DFT results

EAM (force field) predicts that Pt2AgCu4 [R3m, no. 160] has a c44 of 32.99 GPa, a ν_VRH of 0.371, a polycrystalline longitudinal elastic wave velocity v_l of 3.797 km/s, a shear sound speed (polycrystalline) of 1.718 km/s and a Θ_D (elastic) of 243.7 K.
PET-OMat-S (machine-learned potential) predicts that Ti2MnAu2CoAl2 [P-4m2, no. 115] has a c44 of 60.78 GPa, a ν_VRH of 0.341, a polycrystalline longitudinal elastic wave velocity v_l of 4.687 km/s, a shear sound speed (polycrystalline) of 2.305 km/s and a Θ_D (elastic) of 315.4 K.
PET-OMat-S (machine-learned potential) predicts that MgNa2SnTe4 [I-4, no. 82] (remark: doubtful: it relaxed to a cell whose proportions differ from the given one's by over 8%) has a c44 of 9.14 GPa, a ν_VRH of 0.360, a polycrystalline longitudinal elastic wave velocity v_l of 2.736 km/s, a shear sound speed (polycrystalline) of 1.280 km/s and a Θ_D (elastic) of 126.4 K.
PET-OMat-S (machine-learned potential) predicts that Mg2GaN [R-3m, no. 166] has a c44 of 16.79 GPa, a ν_VRH of 0.262, a polycrystalline longitudinal elastic wave velocity v_l of 5.585 km/s, a shear sound speed (polycrystalline) of 3.171 km/s and a Θ_D (elastic) of 418.0 K.
PET-OMAD-S (machine-learned potential) gives MgHgSn2P4 [I-4, no. 82] a c44 of 39.17 GPa, a ν_VRH of 0.295, a polycrystalline longitudinal elastic wave velocity v_l of 4.510 km/s, a shear sound speed (polycrystalline) of 2.430 km/s and a Θ_D (elastic) of 276.8 K.
MACE-MPA-0 (machine-learned potential) predicts that Mn2Al2Si [P-3m1, no. 164] has a c44 of 71.68 GPa, a ν_VRH of 0.285, a polycrystalline longitudinal elastic wave velocity v_l of 6.524 km/s, a shear sound speed (polycrystalline) of 3.579 km/s and a Θ_D (elastic) of 488.1 K.
PET-OMat-S (machine-learned potential) gives NiAlAsSe [R3m, no. 160] a c44 of 11.70 GPa, a ν_VRH of 0.376, a polycrystalline longitudinal elastic wave velocity v_l of 4.484 km/s, a shear sound speed (polycrystalline) of 2.001 km/s and a Θ_D (elastic) of 243.6 K.
MACE-MPA-0 (machine-learned potential) predicts that K3RhO4 [I4/mmm, no. 139] has a c44 of 8.22 GPa, a ν_VRH of 0.302, a polycrystalline longitudinal elastic wave velocity v_l of 4.215 km/s, a shear sound speed (polycrystalline) of 2.245 km/s and a Θ_D (elastic) of 282.4 K.
SevenNet-l3i5 (machine-learned potential) predicts that ScInPbI6 [P312, no. 149] has a c44 of 4.04 GPa, a ν_VRH of 0.304, a polycrystalline longitudinal elastic wave velocity v_l of 1.730 km/s, a shear sound speed (polycrystalline) of 0.918 km/s and a Θ_D (elastic) of 84.61 K.
SevenNet-l3i5 (machine-learned potential) predicts that Au5In [P-62m, no. 189] has a c44 of 3.70 GPa, a ν_VRH of 0.466, a polycrystalline longitudinal elastic wave velocity v_l of 2.778 km/s, a shear sound speed (polycrystalline) of 0.700 km/s and a Θ_D (elastic) of 89.40 K.
MACE-MPA-0 (machine-learned potential) gives KTiF2Cl2 [P4/mmm, no. 123] a c44 of 5.50 GPa and a ν_VRH of 0.334.
PET-MAD-S 1.6 (machine-learned potential) predicts that Sn2Pb3Se3Te2 [R-3m, no. 166] has a c44 of 36.30 GPa, a ν_VRH of 0.281, a polycrystalline longitudinal elastic wave velocity v_l of 3.185 km/s, a shear sound speed (polycrystalline) of 1.756 km/s and a Θ_D (elastic) of 185.7 K. Measurements on Pb0.6Sn0.4Se0.6Te0.4 (alloy, Fm-3m) find a Debye temperature of 188.1 K (from elastic constants, from measured sound speeds).
SevenNet-l3i5 (machine-learned potential) predicts that Ga3BP2Sb2 [Cm, no. 8] has a c44 of 22.78 GPa, a ν_VRH of 0.310, a Vickers hardness (empirical model) of 4.247 GPa, a polycrystalline longitudinal elastic wave velocity v_l of 4.542 km/s, a shear sound speed (polycrystalline) of 2.384 km/s and a Θ_D (elastic) of 283.1 K.
MACE-MPA-0 (machine-learned potential) gives Al6Si5 [R-3c, no. 167] a c44 of 19.45 GPa, a ν_VRH of 0.371, a polycrystalline longitudinal elastic wave velocity v_l of 6.558 km/s, a shear sound speed (polycrystalline) of 2.967 km/s and a Θ_D (elastic) of 371.4 K.
PET-OMat-S (machine-learned potential) gives Sr6SbP5 [P31m, no. 157] a c44 of 20.70 GPa, a ν_VRH of 0.273, a polycrystalline longitudinal elastic wave velocity v_l of 4.360 km/s, a shear sound speed (polycrystalline) of 2.435 km/s and a Θ_D (elastic) of 259.0 K.
PET-OMat-S (machine-learned potential) gives Ta3Fe2Au [P4/mmm, no. 123] a c44 of 81.96 GPa, a ν_VRH of 0.355, a polycrystalline longitudinal elastic wave velocity v_l of 4.374 km/s, a shear sound speed (polycrystalline) of 2.072 km/s and a Θ_D (elastic) of 279.2 K.
SevenNet-0 (machine-learned potential) predicts that BaCaScNbO6 [R3, no. 146] has a c44 of 62.47 GPa, a ν_VRH of 0.279, a polycrystalline longitudinal elastic wave velocity v_l of 6.724 km/s, a shear sound speed (polycrystalline) of 3.723 km/s and a Θ_D (elastic) of 515.1 K.
SevenNet-l3i5 (machine-learned potential) predicts that CaCu [P63/mmc, no. 194] has a c44 of 7.12 GPa, a ν_VRH of 0.307, a polycrystalline longitudinal elastic wave velocity v_l of 3.174 km/s, a shear sound speed (polycrystalline) of 1.676 km/s and a Θ_D (elastic) of 185.3 K.
PET-OMat-S (machine-learned potential) gives Hf3VRh4 [I4/mmm] a c44 of 54.87 GPa, a ν_VRH of 0.385, a polycrystalline longitudinal elastic wave velocity v_l of 4.402 km/s, a shear sound speed (polycrystalline) of 1.906 km/s and a Θ_D (elastic) of 251.3 K.
MACE-MPA-0 (machine-learned potential) gives NiZrO3 [R-3, no. 148] a c44 of 71.88 GPa, a ν_VRH of 0.302, a polycrystalline longitudinal elastic wave velocity v_l of 6.609 km/s, a shear sound speed (polycrystalline) of 3.520 km/s and a Θ_D (elastic) of 514.0 K.
MACE-MPA-0 (machine-learned potential) gives Ni10CuPd [P-6m2, no. 187] a c44 of 61.98 GPa, a ν_VRH of 0.321, a polycrystalline longitudinal elastic wave velocity v_l of 5.629 km/s, a shear sound speed (polycrystalline) of 2.887 km/s and a Θ_D (elastic) of 426.9 K.
MACE-MPA-0 (machine-learned potential) gives V2Ni3 [I4/mmm] a c44 of 115.0 GPa, a ν_VRH of 0.328, a polycrystalline longitudinal elastic wave velocity v_l of 5.956 km/s, a shear sound speed (polycrystalline) of 3.015 km/s and a Θ_D (elastic) of 442.5 K.
MACE-MPA-0 (machine-learned potential) gives MgZrCuRh [P-42m, no. 111] a c44 of 45.82 GPa, a ν_VRH of 0.345, a polycrystalline longitudinal elastic wave velocity v_l of 4.600 km/s, a shear sound speed (polycrystalline) of 2.238 km/s and a Θ_D (elastic) of 292.6 K.
PET-OMAD-S (machine-learned potential) gives Cd2Sn2S3Se [R-3m] a c44 of 34.03 GPa, a ν_VRH of 0.330, a polycrystalline longitudinal elastic wave velocity v_l of 4.054 km/s, a shear sound speed (polycrystalline) of 2.044 km/s and a Θ_D (elastic) of 242.8 K.
PET-OMat-S (machine-learned potential) predicts that Y4LuP5 [I4/m, no. 87] has a c44 of 44.58 GPa, a ν_VRH of 0.221, a polycrystalline longitudinal elastic wave velocity v_l of 5.635 km/s, a shear sound speed (polycrystalline) of 3.371 km/s and a Θ_D (elastic) of 393.4 K.
vdW-DF2 gives In3Ga3Sb2As4 [P3m1] a c44 of 17.33 GPa, a ν_VRH of 0.265, a Vickers hardness (empirical model) of 2.960 GPa, a polycrystalline longitudinal elastic wave velocity v_l of 3.585 km/s, a shear sound speed (polycrystalline) of 2.026 km/s and a Θ_D (elastic) of 211.8 K.
EAM (force field) predicts that FeCo2PdNi4 [P-4m2] has a c44 of 98.47 GPa, a ν_VRH of 0.329, a polycrystalline longitudinal elastic wave velocity v_l of 5.127 km/s, a shear sound speed (polycrystalline) of 2.589 km/s and a Θ_D (elastic) of 381.5 K.
PET-OMAD-S (machine-learned potential) gives KLiZnTe2 [I-4m2, no. 119] a c44 of 6.34 GPa, a ν_VRH of 0.293, a polycrystalline longitudinal elastic wave velocity v_l of 2.890 km/s, a shear sound speed (polycrystalline) of 1.563 km/s and a Θ_D (elastic) of 171.9 K.
r2SCAN predicts that MoIr7 [P-6m2, no. 187] (in the MoCo7 lattice) has a c44 of 265.6 GPa, a ν_VRH of 0.339, a polycrystalline longitudinal elastic wave velocity v_l of 7.708 km/s, a shear sound speed (polycrystalline) of 3.801 km/s and a Θ_D (elastic) of 568.9 K.
MACE-MPA-0 (machine-learned potential) gives CoNi2Pd2 [I4/mmm] a c44 of 111.3 GPa, a ν_VRH of 0.321, a polycrystalline longitudinal elastic wave velocity v_l of 5.387 km/s, a shear sound speed (polycrystalline) of 2.766 km/s and a Θ_D (elastic) of 393.3 K.
Stillinger-Weber (force field) predicts that Cd3Zn4S3Te4 [R3m, no. 160] has a c44 of 24.28 GPa, a ν_VRH of 0.323, a polycrystalline longitudinal elastic wave velocity v_l of 4.386 km/s, a shear sound speed (polycrystalline) of 2.245 km/s and a Θ_D (elastic) of 251.3 K.
EAM (force field) predicts that Mo7Pt [P4/mmm] has a c44 of 103.5 GPa, a ν_VRH of 0.310, a polycrystalline longitudinal elastic wave velocity v_l of 5.883 km/s, a shear sound speed (polycrystalline) of 3.085 km/s and a Θ_D (elastic) of 410.5 K.